At the r²SCAN level, orthorhombic V₂MnAgO₆ [Cmcm, #63] shows a highest spin moment of any atom of 4.530 Bohr magnetons.
At the GGA-PBE level, rhombohedral Fe₂ScAlO₆ [R3, #146] shows a highest spin moment of any atom of 3.453 Bohr magnetons.
At the GGA-PBE level, orthorhombic Co₄CrY [Immm, #71] shows a highest spin moment of any atom of 1.630 Bohr magnetons.
At the GGA-PBEsol level, tetragonal Sn₂Os₂Ho [I4/mmm, #139] (pressure: 1 GPa) shows a highest spin moment of any atom of 3.547 Bohr magnetons.
At the GGA-PBE level, rhombohedral GaTlCo₄Fe₂ [R3̄m, #166] shows a highest spin moment of any atom of 2.794 Bohr magnetons.
At the GGA-PBE level, tetragonal Co₁₀Sr₄KAs₁₀ [I4/m, #87] shows a highest spin moment of any atom of 0.440 Bohr magnetons.
At the GGA-PBEsol level, Ta3MoO8 [Immm] (at 20 GPa) (remark: doubtful) shows a highest spin moment of any atom of 0.868 Bohr magnetons.
At the PBE+U level, perovskite MnRbF₃ (-4.5% biaxial strain parallel to (001), zero out-of-plane strain) shows a highest spin moment of any atom of 4.569 Bohr magnetons.
At the r²SCAN level, orthorhombic FeMn₂B₂O₆ [Pnnm, #58] shows a highest spin moment of any atom of 4.570 Bohr magnetons.
At the r²SCAN level, cubic Cr₄CdCoO₈ [F4̄3m, #216] (in the CoZnCr₄O₈ lattice) shows a highest spin moment of any atom of 2.904 Bohr magnetons.
At the PBE+U level, beta-CrPO4 [Cmcm] shows a highest spin moment of any atom of 2.930 Bohr magnetons. Experiment gives CrPO4 (Cmcm) an ordered moment of 2.55 μB (for Cr, 5 K, powder neutron diffraction).
According to PBE+U, orthorhombic Ga₈Cu₂Rh₂Gd [Fmmm, #69] has a highest spin moment of any atom of 6.930 Bohr magnetons.
At the GGA-PBEsol level, huntite-type Fe₃LaB₄O₁₂ (-0.75% equibiaxial strain in (0001)) (remark: not the ground state) shows a highest spin moment of any atom of 4.058 Bohr magnetons, an E(ε) − E(0) of 1.390 meV per atom and a ⟨σ∥⟩ (tension positive) of -2.705 GPa.
At the PBEsol+U level, trigonal CrLiS₂ [P3̄m1, #164] (remark: not the ground state) shows a highest spin moment of any atom of 2.864 Bohr magnetons. As measured, it has an ordered moment of 2.26 μB (for Cr, powder neutron diffraction).
According to LDA, Mn2Sb2Te5 [P-3m1] (spins alternating (10-11) planes) has a highest spin moment of any atom of 4.165 Bohr magnetons.
At the LAK level, spinel CdCr2S4 [Fd-3m] (spins alternating (001) planes) shows a highest spin moment of any atom of 2.959 Bohr magnetons. As measured, CdCr2S4 (normal cubic spinel, Fd-3m) has an ordered moment of 3 μB (single crystal, for Cr, 2 K, SQUID magnetometry).
At the PBE+U level, trigonal MnBPO₅ [P3₁21, #152] shows a highest spin moment of any atom of 4.680 Bohr magnetons.
According to PBE+D2, rutile-type FeF₂ (-1% equibiaxial strain in (001)) has a highest spin moment of any atom of 3.313 Bohr magnetons. Measurements on unstrained FeF2 (P42/mnm) find an ordered moment of 4 μB (for Fe, 23 K).
According to GGA-PBEsol, rhombohedral CrCuS₂ [R3m, #160] (+1% equibiaxial strain in (0001)) has a highest spin moment of any atom of 2.831 Bohr magnetons, an E(ε) − E(0) of 1.408 meV per atom and a ⟨σ∥⟩ (tension positive) of 1.581 GPa. Measurements on unstrained CrCuS2 (R3m) find an ordered moment of 2.37 μB (for Cr, by neutron diffraction).
At the GGA-PBEsol level, monoclinic ordered MnSe₀.₅Te₀.₅ [P2/m, #10] (-1.5% uniaxial deformation along [001]) shows a highest spin moment of any atom of 4.229 Bohr magnetons.
At the PBE+D3 level, double perovskite CuSr₂TeO₆ (+2.4% equibiaxial strain in (001)) shows a highest spin moment of any atom of 0.758 Bohr magnetons. Experiment gives unstrained CuSr2TeO6 (I4/m) an ordered moment of 0.69 μB (for Cu, at 1.5 K, by neutron diffraction).
According to r²SCAN+rVV10, hexagonal MnNBr [P6̄m2, #187] (pressure: 4 GPa) (remark: not the ground state) has a highest spin moment of any atom of 4.378 Bohr magnetons.
At the WC level, rhombohedral MnO [R3̄m, #166] shows a highest spin moment of any atom of 4.161 Bohr magnetons. When MnO (R-3m) is measured, the ordered moment is 4.61 μB (for Mn, 2 K, neutron powder diffraction).
At the PBE+U level, tetragonal NiKNaF₄ [I4mm, #107] shows a highest spin moment of any atom of 1.848 Bohr magnetons.